DFT results

Ta4Si3Ge (space group Pmmm, #47) was studied in PET-OMat-S (machine-learned potential) (remark: without LO-TO splitting), where its maximum zone-center phonon frequency (no LO-TO splitting) equals 380 cm⁻¹.
Nb2SiC (space group P4/mmm) was studied in PET-OMAD-S (machine-learned potential), where its V/N equals 14 Å³ per atom.
Na2CuBi (space group Fm-3m, #225) (under 8 GPa) was studied in PBEsol, where its V/N equals 19 Å³ per atom.
A sheet of Zn3GeSe4 was studied in MACE-MPA-0 (machine-learned potential), where its E_form equals -0.2 eV per atom.
ZnHfF6 (space group Fm-3m, #225) ((110) in-plane biaxial strain of -1.2%) was studied in PET-OMat-S (machine-learned potential), where its V/N equals 17 Å³ per atom.
Within PBEsol, SnSi3O8 (space group Pmmm, #47) ((001) in-plane biaxial strain of -1%) is found to have a longest center-to-vertex distance in the Si coordination polyhedron of 1.906 Å and an out-of-plane strain normal to (001) of 0.260 %.
Within PBEsol, NbTa (space group Cmmm, #65) is found to have a DOS within ~0.2 eV of E_F of 1.380 states/eV per atom and an average v_F of 5.381 10⁵ m/s.
CoCu3Al5 (space group P2/m, #10) (under 6 GPa) was studied in r2SCAN, where its DOS within ~0.2 eV of E_F equals 0.306 states/eV per atom and its electron spin polarization in an energy window around E_F equals -15.93 %.
Within LDA, AlTaO4 (space group Pc, #7) (cell parameters taken from ScTaO4) is found to have an average nearest-neighbor distance ⟨d_NN⟩ of 1.922 Å and a mean Al-site bond distance (CN = 7) of 2.118 Å.
Within PET-OMAD-S+D3(BJ) (machine-learned potential), RbCa2AsSe (space group I-4m2) is found to have an elastic stiffness coefficient c11 of 29.47 GPa, an elastic stiffness coefficient c12 of 39.41 GPa, an elastic stiffness coefficient c13 of 18.95 GPa, an elastic stiffness coefficient c33 of 62.25 GPa and an elastic stiffness coefficient c44 of -3.24 GPa.
Within PBE+D3(BJ), TaWSe4 (space group P-6m2) is found to have a DOS within ~0.2 eV of E_F of 0.431 states/eV per atom.
Y3Sc4N7 (space group R-3m) (R-3m order with 43% unlike pairs) was studied in LDA (remark: doubtful: it includes the strain energy of another functional's geometry), where its configurational energy (R3m ordering taken as zero) equals -1.236 meV atom⁻¹.
Within PBE+U, Ca2GdCo6Zn9 (space group P6/mmm, #191) is found to have a unit-cell parameter a of 8.963 Å and a lattice parameter c of 4.089 Å.
Within SevenNet-0 (machine-learned potential), Tl4AsF (space group R-3m, #166) is found to have a V/N of 29 Å³ per atom.
Within r2SCAN, PtSn4 (space group Ccce, #68) ((001) in-plane biaxial strain of -1.2%) is found to have a DOS within ~0.2 eV of E_F of 0.294 states/eV per atom, a strain energy per atom of 3.116 meV atom⁻¹ and a mean in-plane stress σ_∥ (positive = tensile) of -1.669 GPa.
Within AM05, CaMgSi (space group Pnma, #62) is found to have a calculated band gap of 0.0 eV. Experiment gives it a band gap of 0.26 eV (photoemission).
Within GLLB-SC, ZrBr4 (space group P2/c, #13) (ε_biax = +3% in the (001) plane, all other strains zero) (remark: doubtful) is found to have a m_e* of 3.00 mₑ.
SrAl2ZrO6 (space group Imm2, #44) ((001) in-plane biaxial strain of +1.6%) was studied in HSE06@PBE, where its calculated band gap equals 5.5 eV.
Within PBE, GeSi2N4 (space group Pm) (-2% biaxial strain in the (001) plane) is found to have a m_e* of 0.41 mₑ.
Ga3InO6 (space group R3, #146) was studied in PBE, where its calculated E_g^dir equals 2.320 eV. As measured, In0.5Ga1.5O3 (alloy, monoclinic beta-Ga2O3 type (dominant), C2/m) has a band gap of 4.55 eV (film).
Hf2GeSiO8 (space group Cmm2, #35) was studied in SevenNet-l3i5 (machine-learned potential), where its Voigt–Reuss–Hill shear modulus equals 116.2 GPa, its Young's modulus (Voigt–Reuss–Hill average) equals 295.0 GPa, its isotropic Poisson ratio (VRH) equals 0.270, its polycrystalline longitudinal sound velocity equals 6.982 km s⁻¹, its transverse elastic wave velocity in the polycrystal equals 3.921 km s⁻¹ and its Debye temperature from elastic constants equals 589.0 K.
Within r2SCAN, W6AlSi (space group Pm-3, #200) (remark: doubtful: it includes the strain energy of another functional's geometry) is found to have an E_form of -0.1 eV per atom.
NaBiZr2O6 (space group R3, #146) ((10-10) in-plane biaxial strain of -2%) was studied in PBEsol, where its strain energy per atom equals 6.869 meV atom⁻¹ and its mean in-plane stress σ_∥ (positive = tensile) equals -4.128 GPa.
Li4NaF5 (space group I4/mmm, #139) (+3.38% shear deformation between [001] and [100]) was studied in mBJ, where its calculated band gap equals 11.5 eV.
GeSi7 (space group R3m, #160) ((0001) in-plane biaxial strain of -1.5%) was studied in Tersoff (force field), where its strain energy per atom equals 6.153 meV atom⁻¹ and its mean in-plane stress σ_∥ (positive = tensile) equals -3.281 GPa.
Within BLYP, Hf3TiO8 (space group Amm2, #38) is found to have a V/N of 12 Å³ per atom.
D022-TiGa3 (space group I4/mmm) was studied in r2SCAN+rVV10, where its DOS within ~0.2 eV of E_F equals 0.327 states/eV per atom and its average v_F equals 6.057 10⁵ m/s.
Within PET-OMat-S (machine-learned potential), SnAs2Se4 (space group I-4m2, #119) is found to have an E_form of -0.1 eV per atom.
tetragonal PtO was studied in AM05 (remark: without LO-TO splitting), where its maximum zone-center phonon frequency (no LO-TO splitting) equals 636 cm⁻¹. Measurements on it find a highest zone-centre phonon of 657 cm⁻¹ (B1g, highest of Raman-active modes only, Raman scattering).
Within PBEsol, Cu2GaAlO4 (space group P-3m1) (-2% biaxial strain in the (0001) plane) is found to have a strain energy per atom of 9.004 meV atom⁻¹ and a mean in-plane stress σ_∥ (positive = tensile) of -6.818 GPa.
CoAg3 (space group R-3m, #166) was studied in MACE-MPA-0 (machine-learned potential) (remark: without LO-TO splitting), where its maximum zone-center phonon frequency (no LO-TO splitting) equals 181 cm⁻¹.
Within WC, WSe3 (space group P6/mmm) is found to have a DOS within ~0.4 eV of E_F of 0.751 states/eV per atom.